## CuRhO2 (R-3m), under 6 GPa pressure
DFT (PBEsol) results
calculated band gap: 0.00 eV
lab value: CuRhO2 (R-3m): optical gap 1.9 eV (roughly, at an unstated temperature, by diffuse reflectance, on a powder)

## Cu3TaAs2I2 (Cmm2), under 1.5 GPa pressure
r2SCAN0 results
calculated band gap: 1.80 eV

## Ni3PdSi4 (Pm), -2.4% uniaxial strain parallel to [010]
GFN1-xTB (tight binding) results
remark: doubtful: it relaxed to a cell whose proportions differ from the given one's by over 8%
energy relative to the unstrained cell: 1.822 meV/atom
uniaxial stress, positive in tension: -1.438 GPa

## ScAl5N6 (R32)
DFT (PBE) results
density: 3.462 g/cm³
mean distance to the nearest neighbour: 1.932 Å
lattice constant a: 5.863 Å
lattice constant c: 12.76 Å
mean distance from the Sc site to its 5 nearest neighbours: 2.119 Å

## WCu (Pmma)
DFT (LDA) results
remark: doubtful: it includes the strain energy of another functional's geometry
formation energy: 0.34 eV per atom

## MgZn2S2Se (P3m1), -3% biaxial strain in the (0001) plane
PET-OMAD-S+D3(BJ) (machine-learned potential) results
volume: 19.9 Å³ per atom

## InGaNSb (Pmm2)
TPSS results
density of states within about 0.2 eV of the Fermi level: 0.276 states/eV per atom
mean Fermi velocity: 7.672 10⁵ m/s

## KBiHf2O6 (C2/m)
WC results
calculated smallest direct gap: 3.207 eV

## MnP-type NiSi (Pnma), strained +1.12% in shear between [100] and [010]
DFT (PBEsol) results
density of states within about 0.2 eV of the Fermi level: 0.286 states/eV per atom

## BaTaO3 (Pm-3m), -3% biaxial strain in the (001) plane
PET-OMat-S (machine-learned potential) results
energy relative to the unstrained cell: 32.68 meV/atom
mean in-plane stress, positive in tension: -13.34 GPa

## CuO (P42/mmc), +1% isotropic strain within the (001) plane
DFT (LDA) results
volume: 10.5 Å³ per atom
lab value: unstrained CuO (C2/c): volume 10.13 Å³/atom (diffraction)

## Cu2Br3 (R-3c)
DFT (PBEsol) results
volume: 20.8 Å³ per atom

## GeSi5N8 (Pm), -1% biaxial strain in the (001) plane
MACE-MPA-0+D3(BJ) (machine-learned potential) results
volume: 10.6 Å³ per atom

## PbZnSiS4 (R3m), -1% isotropic strain within the (0001) plane
PBE+D3(BJ) results
density of states within about 0.2 eV of the Fermi level: 0.241 states/eV per atom
energy relative to the unstrained cell: 1.790 meV/atom
mean in-plane stress, positive in tension: -1.236 GPa

## CsHgSbSe3 (Cmc21), +1% isotropic strain within the (100) plane
PET-OMat-S (machine-learned potential) results
energy relative to the unstrained cell: 0.539 meV/atom
mean in-plane stress, positive in tension: 0.253 GPa

## HfSnSSe3 (P3m1)
PBE+D3(BJ) results
elastic constant C33: 38.21 GPa
elastic constant C44: 9.43 GPa
Poisson's ratio (Hill average): 0.242